DFT results

Cd2Ge2As3P (C2, #5), (10-1) surface | r2SCAN | surface energy 0.73 J/m2
Rb2KAlO3 (C2/m), (110) surface | r2SCAN | surface energy 0.44 J/m2
MgSeO3 (Pnma) | diffusion Monte Carlo on cohesion (with LDA's fixed nodes, against r²SCAN) | correction by diffusion Monte Carlo to the cohesive energy -0.14 eV per atom
ScHf5N6 (C2/m, #12) | r2SCAN | volume 11.5 Å³/atom
Ba2LaFe3O9 (P4/mmm, #123), double counting: following, kelvin: 600 | PBEsol+DMFT at 600 K, paramagnetic | paramagnet's gap by DMFT 0.0 eV | paramagnet's largest lasting local moment along one axis by DMFT 4.28 μB | largest instantaneous local moment along one axis by DMFT 4.36 μB
CaMoO3 (Pnma, #62) | the RPA on the spins' coupling (on r²SCAN+U's orbitals) | lead of parallel spins by the RPA -81 meV per magnetic atom | coupling across one anion by the RPA -20.3 meV
LiFeP (P4/nmm, #129) | r2SCAN | net moment 0.00 μB/atom
SrIrSiN (P4/nmm, #129) | r2SCAN | volume 16.9 Å³/atom
Mn3SiC (R-3m) | PBEsol+DMFT at 600 K with a fixed double counting, paramagnetic | paramagnet's gap by DMFT 0.0 eV | largest instantaneous local moment along one axis by DMFT 2.64 μB | paramagnet's largest lasting local moment along one axis by DMFT 1.89 μB
SrRu3O9 (C2/m, #12) | r2SCAN | net moment 0.00 μB/atom
lanthanum orthoborate (Pnma, #62) | the RPA on formation and cohesion (on r²SCAN's orbitals) | formation energy by the RPA -3.33 eV per atom
Heusler Co2NbAl, (110) surface | r2SCAN | surface energy 2.64 J/m2
lanthanum chromate(V) (P2_1/c, #14), (001) surface | r2SCAN | ionization energy 5.09 eV
AcAgBi2 (P4/nmm, #129), (112) surface | r²SCAN+rVV10 | work function 4.01 eV
ZrTiC (Pmmn, #59) | r2SCAN | shear modulus 45 GPa | Young's modulus 121 GPa
ZrSnO4 (Cmmm, #65) | r2SCAN | net moment 0.00 μB/atom
hexagonal iron monostannide | the RPA on formation and cohesion (on r²SCAN's orbitals) | cohesive energy by the RPA 3.80 eV per atom
MnF2 (Fm-3m) | r²SCAN+U | shear modulus 37 GPa | Young's modulus 101 GPa; vs measured: MnF2 (rutile, P42/mnm): shear modulus 30.8 GPa (298 K, Hill average from single-crystal elastic constants, ultrasonic pulse)
In2BiSb (I-42d) | the RPA on a second structure type (on r²SCAN's orbitals) | relative energy of the α-NaFeO2-type form by the RPA 90 meV per atom | absolute RPA energy difference from the α-NaFeO2-type form 90 meV per atom
Li2SnN2 (P-3m1, #164) | r2SCAN | shear modulus 98 GPa | Young's modulus 234 GPa
weberite strontium pyroantimonate | HSE06 | calculated least direct gap 3.67 eV
Sc2Ni3Si4 (Cmce, #64), (110) surface, no spin | r2SCAN | surface energy 1.82 J/m2
TiIn (P4/mmm, #123) | r2SCAN | volume 19.4 Å³/atom
Zr2CdZn2 (I4/mmm, #139) | r2SCAN | bulk modulus 95 GPa
CrZrN2 (Pnma, #62) | r2SCAN | bulk modulus 246 GPa
Mn2Ti3O8 (C2/m, #12) | HSE06 | volume 11.2 Å³/atom
Ti2InC MAX phase | r2SCAN | shear modulus 106 GPa | Young's modulus 254 GPa
Cu2FeI4 (I-42m, #121) | derived from the RPA on the spins' coupling (on r²SCAN+U's orbitals) (remark: too small to rank the orders) | lead of the best antiparallel order over parallel spins by the RPA 0.1 meV per magnetic atom
CaNi2SiP (I4mm, #107) | the RPA on formation and cohesion (on r²SCAN's orbitals) | formation energy by the RPA -0.70 eV per atom | cohesive energy by the RPA 4.28 eV per atom
CsY2CuS4 (Cmcm, #63) | an optimally tuned hybrid (PBE-based) | tuned share of exact exchange at short range 33.6 % | spread of the Wannier function that it's tuned on 2.55 Å²
calcium monoaluminate (P6_322, #182) | r2SCAN | volume 13.3 Å³/atom; vs measured: CaAl2O4 (P21/c): volume 12.73 Å³/atom (diffraction)
CdIn2GeAs4 (I-42m, #121) | r2SCAN | shear modulus 30 GPa | Young's modulus 76.5 GPa